Simulation summary

SrH4O3 (Pmc2_1, No. 26), -1.6% equibiaxial strain in (100) by PBE+D3(BJ) (remark: doubtful) -> harmonic mean of the directional hole effective masses 2.829 mₑ
ordered In0.25Ga0.25Al0.5N (Pm, No. 6), +1.5% shear, axes [001] and [010] by HSE06@PBE -> calculated bandgap energy 2.73 eV
Ni6Pt5Mn (P4/mmm, No. 123), +2% equibiaxial strain in (001) by PET-OMat-S (machine-learned potential) -> strain energy 6.669 meV/atom, average in-plane normal stress (+ tensile, − compressive) 3.771 GPa
TaNb2CN2 (Imm2), +2% biaxial strain in the (010) plane by PET-OMat-S (machine-learned potential) -> volume 11.6 Å³/atom
ordered Ta0.4Nb0.6N (C2/m, No. 12) by AM05 -> formation energy per atom -1.26 eV/atom
HgPbTe2 (R3m, No. 160), +1.2% equibiaxial strain in (0001) by r²SCAN+D3(BJ) -> CBM effective mass 0.24 mₑ
ordered Sn0.25Si0.75 (R3m, No. 160), +1.5% equibiaxial strain in (0001) by SevenNet-0 (machine-learned potential) -> volume 23.9 Å³/atom
HfZrTaN3 (P-3m1) by MACE-MPA-0 (machine-learned potential) -> single-crystal elastic constant C44 136.0 GPa, Poisson's ratio (Voigt–Reuss–Hill average) 0.344, speed of sound (longitudinal, polycrystalline) 6.044 km/s, v_t (polycrystal) 2.945 km/s, Θ_D (elastic) 435.6 K
BiSb3Se4Te2, two-dimensional structure, ε_biax = -1.6% in plane by r²SCAN+rVV10 -> electron affinity χ 4.57 eV
ordered In0.25Ga0.75Se0.5S0.5 (P3m1, No. 156), uniaxial strain ∥ [1-100]: +3%, transverse dimensions constant by PBE+D3(BJ) -> lowest ω_opt(Γ) (< 0 if imaginary) 17.50 cm-1
ordered Hf0.5Ti0.5SeTe, two-dimensional structure by AM05 -> mean density of states in a window of roughly ±0.2 eV centred on E_F 0.309 states/eV per atom
Na4SbVAs4 (I222, No. 23) by PBE -> formation energy per atom -0.34 eV/atom
Ni3PtGe4 (Pm, No. 6), +1% equibiaxial strain in (100) by r2SCAN -> calculated bandgap energy 0.00 eV
AgAlO2 (P63/mmc), +4.5% biaxial strain in the (0001) plane by PBE0@PBE -> calculated bandgap energy 3.59 eV; vs observed: unstrained AgAlO2 (Pna21): band gap = 2.8 eV (powder)
Co2Tl6Na8O9 (P-3, No. 147) by PBE+U -> lattice parameter a 6.642 Å, lattice constant c 12.39 Å
ordered MoS1.5Se0.5 (Imm2, No. 44) by GFN1-xTB (tight binding) (remark: doubtful: it relaxed to a cell whose proportions differ from the given one's by over 8%) -> volume 18.5 Å³/atom
TaRu3 (Pm-3m), +1.5% uniaxial strain along [110] by LDA (VWN) -> calculated bandgap energy 0.00 eV
Al2TiLa3O9 (P4/mmm, No. 123), biaxially strained by +3% in the (001) plane, cell otherwise fixed by PBEsol -> average nearest-neighbor distance ⟨d_NN⟩ 2.088 Å, shortest Al nearest-neighbour distance 1.867 Å, maximum distance from Al to its first-shell neighbors 1.972 Å
ZnPbK2As2 (P-6m2, No. 187) by PBEsol -> density 4.493 g/cm³, average nearest-neighbor distance ⟨d_NN⟩ 2.966 Å, lattice parameter a 4.626 Å, lattice constant c 9.983 Å, avg. NN distance at the Pb site (3 neighbors) 2.671 Å
ReGe2 (I4/mmm, No. 139) by optB86b-vdW (remark: without LO-TO splitting) -> top zone-centre optical mode 254 cm-1
Al3PAsSb (Cm, No. 8) by PBEsol (remark: doubtful) -> harmonic mean of the directional hole effective masses 0.401 mₑ
NiPtCo2Si4 (Pm, No. 6), +1% equibiaxial strain in (010) by PBEsol -> lattice parameter a 5.222 Å, lattice constant b 3.258 Å, lattice constant c 5.848 Å, density 8.079 g/cm³, average nearest-neighbor distance ⟨d_NN⟩ 2.287 Å, shortest Si nearest-neighbour distance 2.228 Å
WHg2O4 (I4/mmm, No. 139) by r2SCAN (remark: doubtful: it includes the strain energy of another functional's geometry) -> formation energy per atom -1.17 eV/atom; vs observed: WHg2O4 (phase not stated): formation enthalpy = -958 kJ/mol (298 K)
ZrSiO4 (P-3m1) by r2SCAN -> volume 22.4 Å³/atom; vs observed: ZrSiO4 (I41/amd): volume = 10.91 Å³/atom (diffraction)
ordered Mg0.5Cd0.5SnO3 (R3, No. 146), -0.75% equibiaxial strain in (10-10) by HSE06@PBE -> calculated E_g (direct) 3.454 eV
SnZnCu2O4 (P-3m1, No. 164), +2.25% equibiaxial strain in (0001) by LDA -> mean density of states in a window of roughly ±0.2 eV centred on E_F 0.576 states/eV per atom, largest local spin magnetic moment μ_spin 0.000 μ_B
Ag (Fm-3m) by GFN1-xTB (tight binding) -> volume 18.9 Å³/atom; vs observed: volume = 17.05 Å³/atom (293 K, diffraction)
MnNa2O3 (C2/m, No. 12) by LDA (remark: not the ground state) -> formation energy per atom -2.08 eV/atom
CaHBO3 (P2_1/c, No. 14), +2% equibiaxial strain in (001) by PBE -> maximum distance from Ca to its first-shell neighbors 2.457 Å, (001) out-of-plane strain -2.370 %
TiZr2NbSi8 (Amm2, No. 38) by WC (remark: doubtful: it includes the strain energy of another functional's geometry) -> formation energy per atom -0.63 eV/atom
B2 AgMg (Pm-3m, No. 221) by PET-MAD-S 1.6 (machine-learned potential) (remark: without LO-TO splitting) -> top zone-centre optical mode 206 cm-1
InSbTe3, two-dimensional structure, ε_biax = -1% in plane by PBE (remark: doubtful) -> electron affinity χ 4.46 eV